Calculated properties

When tetragonal AlCuPt2Y [I-4m2] is calculated with r²SCAN, the imaginary part of the dielectric constant due to interband transitions at 3 eV is 11 and the imaginary part of the dielectric constant due to interband transitions at 5 eV is 6.1.
When Mn2B2C10O11Br2 [C2/c] is calculated with r2SCAN+rVV10, the cell volume per atom is 15.7 Å³ per atom. When it is measured, the volume is 16.70 Å³/atom (173 K, diffraction).
When TlPuF4 [P4/mmm] is calculated with HSE, the theoretical smallest direct gap is 2.75 eV.
We ran r²SCAN on Mg4PdAg3 [P4/mmm] and found that its reflectance at 450 nm is 73 %, its reflectance at 550 nm is 69 %, its reflectance at 633 nm is 72 % and its reflectance at 650 nm is 73 %.
When tetragonal Ga4Mn2Ti [I4/mmm] is calculated with r²SCAN, the unscreened Drude plasma energy is 3.63 eV, the smallest eigenvalue of the unscreened plasma frequency tensor is 3.38 eV, the lowest plasmon frequency is 16.07 eV, the α_s (opaque sample) is 47 %, the luminous transmittance of a 10 nm thick film is 23 % and the hyperbolic bandwidth is 0.00 eV.
We ran r²SCAN on triclinic GaPd8Se2 [P-1] and found that its cell volume per atom is 15.7 Å³ per atom.
We ran r²SCAN on orthorhombic InLaZn3 [Cmme] and found that its stiffness coefficient c11 is 117 GPa, its stiffness coefficient c12 is 57.4 GPa, its stiffness coefficient c13 is 42.4 GPa, its stiffness coefficient c22 is 109 GPa, its stiffness coefficient c23 is 58.5 GPa and its stiffness coefficient c33 is 112 GPa.
When orthorhombic GaV12Zn3 [Pmmm] is calculated with r²SCAN, the NN V–V separation is 2.37 Å, the first-neighbor distance r(V–Zn) is 2.65 Å and the first-neighbor distance r(V–Ga) is 2.67 Å.
When monoclinic CrNaO4Tl [P21/m] is calculated with r2SCAN shifted to the HSE06 gap, the refractive index at 589 nm in a direction 9° from the a axis is 2.06, the refractive index n along [010] at λ = 589 nm is 2.11 and the index of refraction at 589 nm almost perpendicular to the ab-plane is 2.15.
When monoclinic GaPSiSr2 [P21/m] is calculated with r2SCAN + SOC, the E_g (r2SCAN+SOC) is 0.15 eV.
We ran r²SCAN on tetragonal Ag2CuInSe4 [I-42m] and found that its DOS at the Fermi level is 0.50 per eV per atom.
When monoclinic Al2BaP4Sr2 [C2/m] is calculated with r2SCAN+rVV10, the EFG V_zz (Ba) is -12.7 ×10²¹ V/m², the EFG asymmetry parameter η at the Ba site is 0.95, the magnitude of the Ba quadrupole coupling constant is 72.2 MHz, the highest nuclear quadrupole resonance frequency of barium is 41.2 MHz, the EFG V_zz (Sr) is 5.70 ×10²¹ V/m² and the EFG asymmetry parameter η at the Sr site is 0.29.